[PET-OMat-S (machine-learned potential)] B20 NiSi [P213], +2.4% uniaxial strain along [111], other dimensions held: energy relative to the unstrained cell = 4.734 meV/atom, uniaxial stress, positive in tension = 5.396 GPa
[r2SCAN+rVV10] magnesium dicarbide [P4₂/mnm]: lattice constant a = 3.926 Å, lattice constant c = 4.899 Å, density = 2.126 g/cm³, mean distance to the nearest neighbour = 1.549 Å [experimental value: a = 3.934, c = 5.021 Å (powder, diffraction), density 2.1 g/cm³ (tetragonal)]
[WC] RuAgBi2O6 [R3]: magnetic moment = 0.07 μB/atom
[DFT (PBEsol)] Ba₂O₄Pd [Cmmm]: lowest optical phonon at the zone centre (negative if imaginary) = 66.26 cm⁻¹
[DFT (PBEsol)] CsTe [Pbam]: volume = 42.5 Å³/atom
[DFT (r2SCAN)] Hf₃MgN [Pm3̄m]: formation energy = -0.70 eV/atom
[hybrid DFT (HSE06)] CaO₆SeSn [P312] (remark: without LO-TO splitting): highest zone-center phonon = 711 cm-1
[MACE-MPA-0 (machine-learned potential)] CoMn₂Sn [F4̄3m]: volume = 13.8 Å³/atom
[SevenNet-l3i5 (machine-learned potential)] Al₂GeMgO₆ [R3]: elastic constant C44 = 104.8 GPa, Poisson's ratio (Hill average) = 0.255, longitudinal speed of sound in a polycrystal = 8.916 km/s, transverse speed of sound in a polycrystal = 5.111 km/s, elastic Debye temperature = 802.8 K
[DFT (PBEsol)] RuCu2Al2 [P3m1]: formation energy = -0.16 eV/atom
[hybrid DFT (HSE06)] B₂NP [P4̄m2]: computed band gap = 2.01 eV
[MS0] MgNb2S6 [C2/m]: computed band gap = 1.58 eV
[DFT (PBEsol)] AsPd₅Zn [P4/mmm] (remark: without LO-TO splitting): highest zone-center phonon = 249 cm-1
[DFT (PBEsol)] Mg₅S₃Se₂ [Cm], +2.4% biaxial strain parallel to (001), zero out-of-plane strain: static dielectric constant = 7.3
[DFT (PBEsol)] HfZnZr [P6₃/mmc], cell parameters taken from HfZrAl: resistivity times mean free path, ρλ (along c) = 8.569 10⁻¹⁶ Ω m²
[PBE0-1/3+SOC] Be₂MgS₂Se [Cc], ε = +2.4% along [001], all other strain components zero: computed band gap = 5.08 eV
[HISS] NbNiIrPt [Pmmm]: computed band gap = 0.00 eV
[DFT (r2SCAN)] C₂V₂Zr [R3̄m]: lowest optical phonon at the zone centre (negative if imaginary) = 139.2 cm⁻¹
[HISS] Rh₃Sc₂Ti [P4/mmm]: computed band gap = 0.00 eV
[DFT-LDA] CdPbF6 [R-3]: volume = 14.0 Å³/atom
[DFT (PBEsol)] Ge₃O₈Si [C2/m]: elastic Debye temperature = 809.2 K
[SCAN] Mo₆Ta₂TiZr [Amm2]: density of states within about 0.4 eV of the Fermi level = 0.826 states/eV per atom
[DFT (PBEsol)] CuPbSb [P2₁3]: formation energy = 0.12 eV/atom
[r2SCAN+SOC] AlGa₂InSb₄ [I4̄]: formation energy = -0.24 eV/atom
[r2SCAN+D3(BJ)] Mg₂Te₅Zn₃ [R3m]: computed band gap = 1.92 eV
[PET-OMAD-S (machine-learned potential)] Bi₃Ga₃In₂P₂ [R3m]: elastic constant C44 = 17.66 GPa, Poisson's ratio (Hill average) = 0.322, longitudinal speed of sound in a polycrystal = 3.310 km/s, transverse speed of sound in a polycrystal = 1.696 km/s, elastic Debye temperature = 184.2 K
[hybrid DFT (HSE06)] TiMo2Ga9 [Fmmm]: density of states within about 0.4 eV of the Fermi level = 0.289 states/eV per atom
[PBEsol+D3(BJ)] alpha-elemental tin [Fd3̄m]: density of states within about 0.2 eV of the Fermi level = 0.051 states/eV per atom
[PET-OMat-S (machine-learned potential)] Ge₃STe₂ [Cm]: volume = 26.2 Å³/atom
[PET-OMat-S (machine-learned potential)] Ga₂NiRh₃ [P3̄m1], sheared by +1.5% between the [0001] and [112̄0] axes: energy relative to the unstrained cell = 0.672 meV/atom, shear stress = 1.058 GPa
[N12] Al₂B₂MgO₇ [R32]: volume = 11.6 Å³/atom
[SCAN] Au₂LaP₂Sr [P3̄m1], cell parameters taken from SrLaPt₂P₂: density of states within about 0.2 eV of the Fermi level = 0.327 states/eV per atom